Computed values

compound	space group	system	functional	remark	result	lab value
SnSi4Ge5	I-4m2	-	PET-MAD-S 1.6 (machine-learned potential)	-	elastic constant C44 51.06 GPa; Poisson's ratio (Hill average) 0.259; Vickers hardness (empirical estimate) 6.250 GPa; longitudinal speed of sound in a polycrystal 5.412 km/s; transverse speed of sound in a polycrystal 3.088 km/s; elastic Debye temperature 360.7 K	-
zinc-blende ZnS	F-43m	-	SCAN	-	mean electron effective mass 0.19 m_e	electron mass = 0.2 m_e (infrared cyclotron resonance in pulsed fields)
intermetallic Ag3In4	I4/mmm	-	DFT-r2SCAN	-	volume 22.0 Å³/atom	-
intermetallic Ag5CuSn6	P-3m1	-	vdW-DF-cx	-	volume 22.5 Å³/atom	-
alpha-Ta2C	-	(0001) biaxial strain, ε = +1%	DFT-PBEsol	doubtful	mean Fermi velocity 4.009 10⁵ m/s	-
HfSnSSe3	-	sheet, -1.5% biaxial strain in its plane	DFT-PBEsol	-	energy relative to the unstrained cell 4.925 meV/atom; mean in-plane stress, positive in tension -1.303 N/m	-
Sn6C5Ge	P3m1	-	rVV10	-	density of states within about 0.4 eV of the Fermi level 0.229 states/eV per atom	-
tungsten molybdenum sulfide (WMoS4)	-	2D slab, biaxial strain ε∥ = +0.75%	DFT-HSE06	-	theoretical smallest direct gap 2.143 eV	-
SbBN2	P-6m2	-	DFT (LDA)	-	formation energy 1.27 eV/atom	-
Zn3Cu3Si2	Pmmm	at 8 GPa	DFT-PBEsol	-	theoretical band gap 0.00 eV	-
AlGa3O6	R3	+1.6% biaxial strain in the (10-10) plane, other dimensions held	DFT-PBEsol	-	mean distance to the nearest neighbour 1.924 Å; shortest distance from O to its first shell of neighbours 1.895 Å; longest distance from O to its first shell of neighbours 2.136 Å	-
Mo3ZrC2N2	P-3m1	(11-20) biaxial strain, ε = +1%	DFT-r2SCAN	-	volume 11.1 Å³/atom	-
HgCdSTe	P3m1	uniaxial [0001] strain of +1%, laterally clamped	r2SCAN+SOC	-	energy relative to the unstrained cell 0.768 meV/atom; uniaxial stress, positive in tension 0.817 GPa	-
VWSe3Te	P3m1	-	SCAN	doubtful: it includes the strain energy of another functional's geometry	formation energy -0.51 eV/atom	-
intermetallic YNiAl3	Pnma	-	DFT-PBE	-	net magnetic moment 0.00 μB/atom	-
intermetallic AlCu	R-3m	[0001] axis strained uniaxially by +1.2%	PW91	-	density of states within about 0.2 eV of the Fermi level 0.302 states/eV per atom; mean Fermi velocity 9.668 10⁵ m/s; energy relative to the unstrained cell 1.397 meV/atom; uniaxial stress, positive in tension 2.652 GPa	-